Simulation summary

Crystal & Space group & Method & Static dielectric constant ε$_0$ & experiment \\
\hline
CuNb$_2$O$_6$ & P2$_1$/c & r2SCAN+U, with HSE06's ε∞ & 29.5 & CuNb2O6 (phase not stated): static permittivity 17.1 (ceramic, microwave frequency) \\
B$_2$BeO$_{14}$Si$_3$Sr$_4$ & P1 & r2SCAN meta-GGA & 8.3 & - \\
Li$_2$O$_3$Pb$_2$ & I2$_1$3 & HSE06 hybrid DFT & 14.9 & - \\
Sr2RhMoO6 & I4/m & r2SCAN+U, with HSE06's ε∞ & 20.1 & - \\
ordered Sc$_{0.25}$Al$_{0.75}$N & Pmn2$_1$ & r2SCAN meta-GGA & 10.0 & Sc0.25Al0.75N (wurtzite, P63mc): static permittivity 12.5 (film, along c, impedance spectroscopy) \\
Ba$_3$NiO$_5$Sr & P4/nmm & r2SCAN+U, with HSE06's ε∞ & 35.9 & - \\
Hf$_2$O$_6$Ti & P2$_1$/c & r2SCAN meta-GGA & 22.3 & - \\
cubic GaP & - & HSE06+D3 & 10.7 & static permittivity 11.1 (zincblende, 300 K) \\
ilmenite-type LiNbO$_3$ & - & HSE06 hybrid DFT & 23.6 & LiNbO3 (R3c): static permittivity 28 (single crystal, 298 K, component along modulating field) \\
Cs3Nb2SbO6F6 & P2/c & r2SCAN meta-GGA & 35.7 & - \\
Ca$_2$Fe$_4$GdNaO$_{24}$Ti$_8$ & Pmm2 & r2SCAN+U, with HSE06's ε∞ & 88.8 & - \\
B2S3 & Cc & r2SCAN meta-GGA & 8.1 & - \\
AgAuI$_2$ & C2/c & HSEsol & 7.6 & - \\
LiBF4 & Cmcm & r2SCAN+rVV10 & 5.1 & - \\
wolframite NiO$_4$W & - & r2SCAN+U, with HSE06's ε∞ & 14.6 & static permittivity 13.6 (298 K, epsilon22 component, 5-500 kHz) \\
CsCuSe$_4$TiZn & Ama2 & HSEsol & 7.9 & - \\
BaO$_5$Pb$_4$ & P4/n & HSEsol & 14.0 & - \\
Al$_2$Be$_2$MgN$_4$ & P-3m1 & HSE06 hybrid DFT & 11.8 & - \\
GeO$_8$ThZr$_2$ & Cm & r2SCAN meta-GGA & 25.1 & - \\
Al$_4$Li$_4$Nb$_4$O$_{25}$Ti$_2$W & P1 & r2SCAN meta-GGA & 32.3 & - \\
AlAuTe$_2$ & I-42d & HSE06+D3 & 11.3 & - \\
O$_6$Rh$_2$W & P4$_2$/mnm & r2SCAN+U & 19.9 & - \\
GaLiO$_6$SiTi & Cm & DFT (PBEsol) & 23.7 & - \\
GdNO$_6$W$_2$ & Pa-3 & r2SCAN, with HSE06's ε∞ & 7.4 & - \\
HI$_2$K & Pmn2$_1$ & r2SCANh & 6.3 & - \\
BIr & F-43m & HSEsol & 47.7 & - \\
CsGa$_3$Hf$_2$Lu$_4$O$_{15}$ & P3 & r2SCANh & 11.2 & - \\
BBe$_2$CuS$_4$ & Pmn2$_1$ & DFT (PBEsol) & 8.2 & - \\
Cu$_2$MgO$_4$Ti & C2/m & r2SCAN+U & 22.0 & - \\
LiSi2As3 & Cmc21 & r2SCANh & 11.0 & - \\
HP$_3$Si$_3$ & Pnma & r2SCAN meta-GGA & 7.9 & - \\
LiNb$_3$O$_8$ & P2$_1$/c & r2SCANh & 33.6 & static permittivity 34 \\